Task: estimate the MACE-MPA-0 (machine-learned potential) result for monoclinic CsGaSe2 (C2/c, #15).
Answer: volume 37 Å³/atom

Task: estimate the DFT-PBEsol result for orthorhombic Al3PAsSb (C222, #21).
Answer: volume 24 Å³/atom

Task: estimate the PBEsol+D3(BJ) result for monoclinic In6Te5S (Cm, #8).
Answer: volume 32 Å³/atom

Q: What does DFT-PBEsol give for monoclinic lead zirconium oxide (PbZrO3) (P2_1/m, #11)?
A: The volume is 14 Å³/atom.
When PbZrO3 (Pbam) is measured, the volume is 14.25 Å³/atom (300 K, diffraction).

Task: estimate the rigid-ion Morse (force field) result for B8 barium monoxide ((11-20) plane strained biaxially by -1%).
Answer: volume 21 Å³/atom

Task: estimate the MACE-MPA-0 (machine-learned potential) result for Pt2PdSn (P4/mmm).
Answer: volume 17 Å³/atom

Q: What does DFT-r2SCAN give for SnSi5 (P3m1)?
A: The volume is 22 Å³/atom.

Task: estimate the DFT-PBEsol result for rhombohedral ScInO (R-3m, #166).
Answer: volume 17 Å³/atom

Task: estimate the DFT-r2SCAN result for Ba2SrCu3O6 (C2/m) (+1.6% biaxial strain in the (100) plane).
Answer: volume 15 Å³/atom

Task: estimate the TPSS result for L10 PtCd.
Answer: volume 17 Å³/atom

Task: estimate the rigid-ion Morse (force field) result for cubic dicopper oxide (Cu2O) (Fd-3m, #227).
Answer: volume 26 Å³/atom
Experiment gives Cu2O (Pn-3m) a volume of 12.97 Å³/atom (diffraction).

Task: estimate the DFT (LDA) result for In2Al2P3As (R3m).
Answer: volume 23 Å³/atom

Q: What does r2SCAN-L give for cubic ordered Hf0.25Zr0.75P (Pm-3m, #221)?
A: The volume is 18 Å³/atom.

Q: What does PET-MAD-S 1.6 (machine-learned potential) give for CdHgS2 (R3m)?
A: The volume is 26 Å³/atom.

Task: estimate the HISS result for Pt2Cu2AsPS4 (Cm).
Answer: volume 17 Å³/atom

Task: estimate the DFT-PBEsol result for cubic GaP2 (Pa-3, #205).
Answer: volume 17 Å³/atom

Q: What does DFT-r2SCAN give for BeCdSe2 (Pmc21)?
A: The volume is 22 Å³/atom.

Q: What does DFT-HSE06 give for tetragonal CdPdAu6 (I4/mmm, #139)?
A: The volume is 17 Å³/atom.

Q: What does PET-OMAD-S (machine-learned potential) give for RbNaMg2As2 (P4mm)?
A: The volume is 26 Å³/atom.

Q: What does DFT-PBEsol give for orthorhombic HfZr2AlC4 (Pmmm, #47)?
A: The volume is 12 Å³/atom.

Q: What does r2SCAN+SOC give for orthorhombic LaAuSe2 (Pnnm, #58) ((010) plane strained biaxially by -1.5%)?
A: The volume is 28 Å³/atom.

Task: estimate the MACE-MPA-0+D3(BJ) (machine-learned potential) result for triclinic Al4Te4BrClI2 (P1, #1).
Answer: volume 34 Å³/atom

Q: What does r2SCAN+D4 give for orthorhombic K2MgH3F (Immm, #71) (4.5 GPa)?
A: The volume is 14 Å³/atom.

Task: estimate the r2SCANh result for B3 aluminium phosphide ((110) plane strained biaxially by -0.5%).
Answer: volume 20 Å³/atom